Computed values

Calculations on a Be_{i} center in tetragonal MgBeTe2 [I-42d, tetragonal] with the study of a defect (r2SCAN+rVV10, against HSE06's band edges) yield a ΔH_f of the defect at E_F = E_VBM + E_g/2 in its most favorable growth limit of 2.80 eV and an interstitial formation energy at mid-gap (elemental reference) of 2.80 eV.

Calculations on monoclinic ZnInSiAs3 [Cm, monoclinic] with r2SCAN+rVV10 yield a bulk modulus B_0 of 71 GPa.

With DFT (r2SCAN), we obtain for monoclinic Fe7Ga3(310) surface [C2/m, monoclinic] an E_surf of 1.9 J/m2.

With HSE06+D3, we obtain for GaAl4Sb5 [Imm2] a calculated lowest direct bandgap of 1.79 eV, a calculated fundamental gap including spin–orbit effects of 1.35 eV, a theoretical density of 4.65 g/cm^3 and an E_compound − E_competing phases of 2 meV per atom. In the lab, Al0.8Ga0.2Sb (alloy, F-43m) shows a band gap of 1.49 eV (300 K, cast ingot, p-type 8.6e17 to 2.8e18 cm-3, optical).

With DFT (r2SCAN), we obtain for monoclinic Zr2Cu [C2/m, monoclinic] a modulus of rigidity of 31 GPa and a Young modulus of 86 GPa.

Calculations on hexagonal Sm2RuGa3 [P63/mmc, hexagonal] with DFT (r2SCAN) yield a cell volume per atom of 19 A^3/atom.

With DFT (r2SCAN), we obtain for Nb5N6 [P63/mcm] a modulus of rigidity of 165 GPa and a Young modulus of 416 GPa.

Calculations on tetragonal Mg4TeSe2S [P-4m2, tetragonal] with r2SCAN+rVV10 yield a cell volume per atom of 27 A^3/atom.

Calculations on tetragonal Ga4SnSb2Te(110) surface [I-42m, tetragonal] with band alignment in G0W0 (on r2SCAN's bands) yield an E_vac − E_VBM at the G0W0 level of 5.14 eV and an EA (G0W0, most stable surface) of 4.41 eV.

With DFT (r2SCAN), we obtain for orthorhombic Cu4Au3Al [Immm, orthorhombic] a cell volume per atom of 14 A^3/atom.

With DFT (r2SCAN), we obtain for hexagonal CaPd2Cu3(11-21) surface [P6/mmm, hexagonal] a molecular CO2 adsorption energy (DFT, r2SCAN) of -1.10 eV.

With hybrid DFT (HSE06), we obtain for rhombohedral BiFeO3 a calculated lowest direct bandgap of 3.57 eV, a theoretical density of 8.27 g/cm^3 and an E_compound − E_competing phases of 25 meV per atom. Experimentally, it has a density of 8.39 g/cm³ (polycrystal, X-ray).

Calculations on orthorhombic Cs2WO4 [Pnma, orthorhombic] with r2SCAN+rVV10 yield a theoretical density of 5.40 g/cm^3, an E_compound − E_competing phases of -115 meV per atom and a cohesive energy (E_coh) of 5.45 eV atom⁻¹.

With DFT (r2SCAN), we obtain for tetragonal Ta2Au [P42/mnm, tetragonal] (remark: −2.20 eV on another face) an energy of fluorine adsorption with the regularized-restored SCAN (r²SCAN) functional of -2.631 eV.

With the study of a defect (r2SCAN, against HSE06's band edges), we obtain for an As_{i} center in Gd2S3-type Y2O3 [Pnma, orthorhombic] a ΔH_f of the defect at E_F = E_VBM + E_g/2 in its most favorable growth limit of 4.39 eV and an interstitial formation energy at mid-gap (elemental reference) of 4.39 eV.

Calculations on rhombohedral Bi6TeO12 [R-3, rhombohedral] with DFT (r2SCAN) yield a theoretical density of 8.79 g/cm^3, an E_compound − E_competing phases of 12 meV per atom and a cohesive energy (E_coh) of 3.91 eV atom⁻¹.

Calculations on tetragonal HfTiRu2(212) surface [P4/mmm, tetragonal] with DFT (r2SCAN) yield an E_surf of 2.8 J/m2.

Calculations on Mg2Ag5Sn [Pbam] with MS2 yield a net magnetization of 0.0 μB/atom.

Calculations on monoclinic Ti5TaC5 [Cm, monoclinic] with DFT (r2SCAN) yield a theoretical density of 6.43 g/cm^3, an E_compound − E_competing phases of -18 meV per atom, a cohesive energy (E_coh) of 7.29 eV atom⁻¹ and a total density of states (TDOS) at E_F of 0.31 per eV per atom.

With r2SCAN+rVV10, we obtain for NaCl-type InAs(100) surface a work function of 4.7 eV. Experimentally, InAs (zincblende, F-43m) has a work function of 4.55 eV.

With DFT (r2SCAN), we obtain for monoclinic KV5Se8(20-1) surface [Cm, monoclinic] an energy of hydrogen adsorption with the regularized-restored SCAN (r²SCAN) functional of 0.59 eV.

Calculations on the (01-12) surface of L11 NiCu [R-3m] with DFT (r2SCAN) yield an energy of hydrogen adsorption with the regularized-restored SCAN (r²SCAN) functional of -0.66 eV, an energy of sulfur adsorption with the regularized-restored SCAN (r²SCAN) functional of -1.957 eV and a r2SCAN-calculated ΔΔE_ads(H − S) of 1.30 eV.

Calculations on a Fe_{Ca} center in tetragonal Ca2Ge7O16 [P-4b2, tetragonal] with the study of a defect in HSE06 (in r2SCAN's lattice) yield a depth of the defect donor level from the conduction band edge (HSE06 hybrid functional) of 3.19 eV and a HSE06 ionization energy of the deepest defect level, measured from the nearer band edge of 1.91 eV.

With DFT (r2SCAN), we obtain for the (001) surface of Mo2NiP [P21/m] (no spin) an E_surf of 2.1 J/m2.

Calculations on triclinic Ca4Zr4SnGe7O28 [P1, triclinic] with DFT (r2SCAN) yield a theoretical density of 4.43 g/cm^3, an E_compound − E_competing phases of 28 meV per atom and a cohesive energy (E_coh) of 5.86 eV atom⁻¹.

Calculations on cubic Ni20Ga3B6(100) surface [Fm-3m, cubic] (without spin polarization) with RPBE yield a work function of 4.5 eV.

Calculations on orthorhombic Zn7In8Al8SnO32(111) surface [Fmm2, orthorhombic] with DFT (r2SCAN) yield an E_surf of 1.2 J/m2.

Calculations on Sr2InF7 [P21/c] with DFT (r2SCAN) yield a net magnetization of 0.0 μB/atom.

Calculations on monoclinic Sc3InS6 [C2/c, monoclinic] with DFT (r2SCAN) yield a cell volume per atom of 22 A^3/atom.

With DFT (r2SCAN), we obtain for rhombohedral KZn4Sb3O12 [R3, rhombohedral] a cell volume per atom of 13 A^3/atom. In the lab, it shows a volume of 12.44 Å³/atom (293 K, diffraction).

Calculations on tetragonal Ba3Fe2O6 [I4/mmm, tetragonal] (element: Fe) with r2SCAN+rVV10 yield a range of ⁵⁷Fe Mössbauer isomer shifts across sites of 0.00 mm/s and a ⁵⁷Fe quadrupole splitting of 0.37 mm/s.

Calculations on monoclinic CaV4O8 [C2/m, monoclinic] with r2SCAN+U yield a theoretical density of 3.75 g/cm^3 and an E_compound − E_competing phases of 90 meV per atom.